## CdGaAsSe (No. 160)
r2SCAN+rVV10 results
energy of formation: -0.54 eV/atom

## hexagonal diamond Si
rSCAN results
theoretical smallest direct gap: 1.206 eV
measured: Si (Fd-3m): smallest direct gap 3.34 eV (at zone centre)

## Sc3S4 (I4/mmm)
HSE06 results
elastic constant C33: 200.7 GPa
elastic constant C44: 46.99 GPa
Poisson's ratio (Hill average): 0.224
longitudinal speed of sound in a polycrystal: 7.295 km/s
transverse speed of sound in a polycrystal: 4.351 km/s
elastic Debye temperature: 532.5 K

## BaSeI (C2/m)
r2SCAN results
highest zone-centre vibration of the computed cell: 275.4 cm⁻¹

## Ti$_2$W$_2$Co$_2$CuPt (No. 69)
r2SCAN results
mean distance from Cu to its 12 nearest neighbours: 2.685 Å

## MgTiAuZn (F-43m)
r2SCAN results
theoretical band gap: 0.00 eV

## Sr$_2$SH$_2$ (No. 139)
PBEsol results
remark: doubtful
hole mass (harmonic mean over directions): 1.274 m_e

## Mg$_4$Zn$_2$S$_4$TeSe (No. 8)
HSE06 results
shortest distance from Se to its first shell of neighbours: 2.479 Å
longest distance from Se to its first shell of neighbours: 2.592 Å

## Cs$_2$Hg$_3$Zr$_2$S$_8$ (No. 2)
r2SCAN+rVV10 results
volume: 28.8 Å³/atom

## CaLaPt$_2$As$_2$ (No. 164)
r2SCAN+rVV10 results
density of states within about 0.2 eV of the Fermi level: 0.284 states/eV per atom

## TiHf2B6 (P6/mmm), on the lattice of ScHf2B6
r2SCAN results
resistivity from phonons at 300 K (in the basal plane): 6.813 μΩ cm
resistivity from phonons at 300 K (along c): 8.160 μΩ cm
electron-phonon coupling constant λ: 0.137
electrons' mean free path at 300 K: 33.54 nm

## HgGaAlTe$_2$SSe (No. 1)
optB86b-vdW results
remark: doubtful: it includes the strain energy of another functional's geometry
energy of mixing from HgGaAlS3Se and HgGaAlTe3Se in the P1 structure: 11.90 meV/atom

## K$_2$Na$_2$ThS$_4$ (No. 12)
r2SCAN results
remark: doubtful
mean electron mass: 1.14 m_e

## MoAl$_3$ (No. 123)
PBEsol results
volume: 15.5 Å³/atom
measured: MoAl3 (Cm): volume 15.11 Å³/atom (diffraction)

## Zn$_2$HgSTe$_2$ (No. 44), cell parameters taken from Cd$_2$HgSTe$_2$
r2SCAN results
mean distance to the nearest neighbour: 2.689 Å
mean distance from the Zn site to its 4 nearest neighbours: 2.710 Å

## Ga3Al3P2Sb4 (P3m1), +1.5% uniaxial strain along [11-20], other dimensions held
HSE06 results
remark: doubtful: the k-mesh, or the interpolation on it, may be too coarse
energy relative to the unstrained cell: 2.344 meV/atom
uniaxial stress, positive in tension: 1.838 GPa

## CoNiIr$_4$ (No. 123)
PBEsol results
theoretical band gap: 0.00 eV

## Zr2N (R-3m)
LDA results
density of states within about 0.2 eV of the Fermi level: 0.661 states/eV per atom
mean Fermi velocity: 4.144 10⁵ m/s

## AgCuO$_2$ (No. 53)
rSCAN results
remark: doubtful: it includes the strain energy of another functional's geometry
energy relative to the Pmmm structure: 23.58 meV/atom

## GeSi$_8$C (No. 160), +0.5% (10$\bar{1}$0) biaxial strain
PBEsol results
theoretical band gap: 0.00 eV

## InSn (P4/mmm), at 2 GPa
PBEsol results
remark: without LO-TO splitting
top optical phonon: 107 cm-1

## Ga$_4$Al$_2$AsSb$_5$ (No. 156)
SevenNet-0 (machine-learned potential) results
lowest optical phonon at the zone centre (negative if imaginary): 26.44 cm⁻¹

## Ge3SiO8 (R-3)
PBEsol results
energy of formation: -1.77 eV/atom

## BaAu$_2$GaGe (No. 119), -0.75% (110) biaxial strain
SevenNet-0 (machine-learned potential) results
remark: without LO-TO splitting
top optical phonon: 145 cm-1